First-principles data

Within PBE0, åkermanite (dicalcium magnesium disilicate) is found to have a bulk modulus K of 94 GPa. In experiments on it, the bulk modulus is 93.5 GPa (powder, synchrotron X-ray diffraction).
γ-titanium aluminide was studied in BLYP, where its bulk modulus K equals 104 GPa. In experiments on TiAl (γ, P4/mmm), the bulk modulus is 110 GPa (298 K).
Within PBE+D3, NaInSe2 (R-3m) is found to have a calculated smallest direct gap of 1.30 eV.
Within r2SCAN-L, Pd3Pb (Pm-3m) is found to have an E_form of -0.29 eV atom⁻¹. In experiments on Pd3Pb (Pm-3m), the formation enthalpy is -118.4 kJ/mol (high-temperature direct synthesis calorimetry).
Within DFT-HSE06, rock-salt cobalt(II) oxide is found to have a V/N of 9.6 Å3/atom. Experimentally, CoO (Fm-3m) has a volume of 9.65 Å³/atom (diffraction).
Within DD-r2SCANH, α-iron tetraphosphide (r2SCAN-optimized structure) is found to have a calculated smallest direct gap of 1.72 eV. Experimentally, it has a band gap of 0.32 eV (monoclinic, 300 K, thermal gap, twice the resistivity activation energy, resistivity vs temperature).
Within DFT-HSE06, perovskite samarium scandate (remark: 4f levels left out) is found to have a calculated smallest direct gap of 6.26 eV. In experiments on SmScO3 (Pnma), the optical gap is 5.55 eV (from extrapolating the direct absorption edge, at an unstated temperature, by spectroscopic ellipsometry, on a film).
Within HSE06+D3, CeCo3B2 (P6/mmm) is found to have a total magnetic moment per atom of 0.04 μ_B/atom.
Within vdW-DF-cx, fcc aluminum is found to have a longitudinal sound speed of 6.70 km s⁻¹, a transverse speed of sound of 3.40 km s⁻¹ and a ΘD of 446 K. In experiments on Al (Fm-3m), the longitudinal speed of sound is 6320 m/s (acoustic wave velocities), the transverse speed of sound is 3040 m/s (298 K, rolled) and the Debye temperature is 420 K (cubic).
cubic perovskite potassium nickel trifluoride was studied in optB86b-vdW, where its calculated band-gap energy equals 1.45 eV. Experimentally, it has a band gap of 6.2 eV (cubic perovskite, approximate value).
Within revPBE+D3, β-Ga2O3 (C2/m) is found to have an E_form of -1.82 eV atom⁻¹. In the lab, it shows a formation enthalpy of -1089.1 kJ/mol (β, monoclinic).
Within PBE+D3, perovskite KCoF3 (Pm-3m) is found to have a V/N of 13.6 Å3/atom. As measured, it has a volume of 13.49 Å³/atom (diffraction).
Ba4Ru3O10 (Cmce) was studied in BLYP, where its isotropic shear modulus equals 34.1 GPa, its E_iso equals 90.7 GPa, its Poisson coefficient ν in the isotropic approximation equals 0.330, its elastic stiffness constant C11 equals 149 GPa, its elastic stiffness constant C12 equals 68.2 GPa and its elastic stiffness constant C13 equals 54.7 GPa.
Within r2SCAN+U, BaNd2CuO5 (P4/mbm) is found to have an E_form of -2.94 eV atom⁻¹.
Within DFT-r2SCAN, Na2SrGeS4 (R3c) is found to have an E_form of -1.39 eV atom⁻¹.
Within DFT-r2SCAN, chalcopyrite copper indium telluride is found to have an E_form of -0.37 eV atom⁻¹. In experiments on it, the formation enthalpy is -107.1 kJ/mol.
Ba2YCu3O7 (yttrium barium copper oxide) (Pmmm) was studied in PBE, Reuss's bound, as under hydrostatic pressure, where its bulk modulus K equals 104 GPa. As measured, Ba2YCu3O7 (Pmmm) has a bulk modulus of 72.5 GPa (200 K, bulk YBCO with microcracks).
Within optB88-vdW, hafnium nickel tin half-Heusler is found to have an elastic stiffness constant C33 of 241 GPa, an elastic stiffness constant C44 of 72.5 GPa and an elastic stiffness constant C66 of 72.5 GPa.
Within B3LYP, orpiment (As2S3) (P21/c) (remark: it relaxed far from the starting structure) is found to have a unit-cell edge length a of 4.977 Å, a unit cell dimension b of 12.858 Å, a lattice parameter c of 12.322 Å and a lattice parameter β of 113.81 degrees. Experimentally, it has a = 4.22, b = 9.57, c = 11.46 Å (monoclinic layered orpiment, powder XRD, on the paper's own axes).
Within DFT-r2SCAN, TbVO4 (terbium vanadate) (I41/amd) is found to have a unit-cell edge length a of 7.155 Å and a lattice parameter c of 6.295 Å. In experiments on it, a = 7.166, c = 6.317 Å (zircon, powder x-ray diffraction).
Within MS2, β-lead dioxide is found to have an E_form of -0.85 eV atom⁻¹. As measured, it has a formation enthalpy of -277.4 kJ/mol (tetragonal, 298 K).
Within r2SCAN with independent particles and r2SCAN's gap, where absorption reaches 1 per μm, rock-salt silver chloride (Fm-3m) (r2SCAN-optimized structure) (remark: by direct transitions alone, 2.09 eV above the indirect gap) is found to have a calculated Eg^opt of 3.56 eV. When it is measured, the band gap is 3.2 eV (indirect).
IrO2 (P42/mnm) was studied in DFT-r2SCAN, where its unit-cell edge length a equals 4.490 Å and its lattice parameter c equals 3.159 Å. As measured, it has a = 4.49, c = 3.14 Å (rutile).
BaYb2CuO5 (Pnma) was studied in r2SCANh, where its V/N equals 13.2 Å3/atom. Experimentally, it has a volume of 13.28 Å³/atom (diffraction).
Within BEEF-vdW, Heusler Ru2MnGa (Fm-3m) is found to have a unit-cell edge length a of 6.014 Å. As measured, it has a = 5.992 Å (L21, 298 K).
Within rev-vdW-DF2, half-Heusler ZrCoSb is found to have an E_form of -0.77 eV atom⁻¹.
D8₈ Mn5Si3 was studied in DFT-PBE, where its E_form equals -0.33 eV atom⁻¹. As measured, it has a formation enthalpy of -200.9 kJ/mol (298 K).
Within AM05, Ga4SnSe7 (Pc) is found to have a V/N of 27.0 Å3/atom. When it is measured, the volume is 26.25 Å³/atom (293 K, diffraction).
LaCuOTe (lanthanum copper oxytelluride) (P4/nmm) (r2SCAN-optimized structure) was studied in DD-r2SCANH with spin-orbit coupling, where its calculated smallest direct gap equals 2.12 eV. In experiments on it, the band gap is 2.4 eV (powder, optical measurement).
bowieite (rhodium(III) sulfide) was studied in DFT (LDA), where its calculated smallest direct gap equals 0.24 eV. In the lab, it shows a band gap of 0.8 eV (300 K, thermal activation).
hcp lutetium was studied in PBE+D3, where its elastic stiffness constant C33 equals 102 GPa, its elastic stiffness constant C44 equals 33.9 GPa and its elastic stiffness constant C66 equals 34.6 GPa. Experiment gives it a C33 of 80.86 GPa (hcp, single crystal, 300 K, adiabatic), a C44 of 26.79 GPa (hcp, single crystal, 300 K, adiabatic) and a C66 of 28.5 GPa (hcp, single crystal, 147.4 K).
Zr3Al (Pm-3m) was studied in B3LYP, where its elastic stiffness constant C33 equals 156 GPa, its elastic stiffness constant C44 equals 66.3 GPa and its elastic stiffness constant C66 equals 66.3 GPa.